First-principles data

| Crystal | Space group | experiment | Theory | Remark | Formation energy [eV atom⁻¹] |
|---|---|---|---|---|---|
| GeSSe | Imma, orthorhombic | - | r2SCAN+rVV10 | doubtful: it includes the strain energy of another functional's geometry | -0.23 |
| AlVC$_2$ | P3m1, trigonal | - | PET-OMAD-S (machine-learned potential) | - | 0.15 |
| Pb$_2$SbTaO$_6$ | Amm2, orthorhombic | - | LDA | doubtful: it includes the strain energy of another functional's geometry | -1.92 |
| MgSbSe3 | R-3 | - | PBE+D3 | - | -0.46 |
| Ge$_2$ScGa$_3$S$_8$ | C222, orthorhombic | - | RPBE | doubtful: it includes the strain energy of another functional's geometry | -0.45 |
| YV$_8$Sb$_5$ | Pmmn, orthorhombic | - | PBE | - | -0.03 |
| ordered Hf$_{0.5}$Ti$_{0.5}$CuGe | Cmmm, orthorhombic | - | PBEsol | - | -0.53 |
| Pb$_3$Ta$_3$C$_4$Ge$_2$ | P3m1, trigonal | - | PET-OMat-S (machine-learned potential) | doubtful: it includes the strain energy of another functional's geometry | 0.68 |
| In$_4$AlBAs$_6$ | C222, orthorhombic | - | PBE | - | -0.13 |
| SnZnO2 | P4mm | - | LDA | doubtful: it includes the strain energy of another functional's geometry | -1.33 |
| B2 TlCl | - | formation enthalpy = -204 kJ/mol (cubic, 298 K) | PBE | - | -0.99 |
| Ga2TeSe | Fmmm | - | PBE | - | -0.33 |
| cubic BaTiO$_3$ | - | BaTiO3 (P4mm): formation enthalpy = -1660 kJ/mol (298 K, Barin's thermochemical tables) | LDA | - | -3.53 |
| Mo$_6$PtAl | P$\bar{4}$m2, tetragonal | - | LAK | doubtful: it includes the strain energy of another functional's geometry | -0.13 |
| ordered ReS₁.₂₅Te₀.₇₅ | Pm | - | r2SCAN+rVV10 | doubtful: it includes the strain energy of another functional's geometry | -0.24 |
| Cu$_2$SnWO$_6$ | R$\bar{3}$, rhombohedral | - | PBEsol | - | -1.39 |
| TiRh$_2$Al | P4/mmm, tetragonal | - | PBE | - | -0.92 |
| Pb$_2$CGe | R3m, rhombohedral | - | PET-OMAD-S (machine-learned potential) | - | 1.03 |
| InAgO | P$\bar{4}$2m, tetragonal | - | r2SCAN | - | -0.30 |
| NaTl2NiF6 | Fm-3m | - | PBE+U | - | -2.24 |
| Ba$_2$PbTiO$_6$ | P4mm, tetragonal | - | PBE | - | -2.36 |
| La$_3$MnAl$_2$O$_9$ | P4/mmm, tetragonal | - | PBEsol | doubtful: it includes the strain energy of another functional's geometry | -3.25 |
| Al2SiGeO7 | Cm | - | r2SCAN | - | -2.82 |
| ordered Sn$_{1.5}$Si$_{1.5}$C | P3m1, trigonal | - | LDA | - | 1.27 |
| Pt2S2SeTe | P3m1 | - | rVV10 | - | 0.04 |
| CuZnO$_2$ | Ima2, orthorhombic | - | PBE | - | -0.86 |
| Hf$_5$SiN$_8$ | I$\bar{4}$, tetragonal | - | PBE | doubtful: it includes the strain energy of another functional's geometry | -1.34 |
| Ge$_3$Hf$_3$N$_8$ | P$\bar{6}$, hexagonal | - | LDA | - | -0.94 |
| HfN | P$\bar{6}$m2, hexagonal | HfN (B1, Fm-3m): formation enthalpy = -88.2 kcal/mol, or -1.91 eV/atom (298 K) | PBEsol | - | -1.57 |
| WMoN2 | Pmm2 | - | r2SCAN | - | -0.30 |
| InGa$_2$AsSb$_2$ | I$\bar{4}$m2, tetragonal | - | PET-MAD-S 1.6 (machine-learned potential) | - | -0.25 |
| NbNCl | Pmn2$_1$, orthorhombic | - | r2SCAN | - | -1.20 |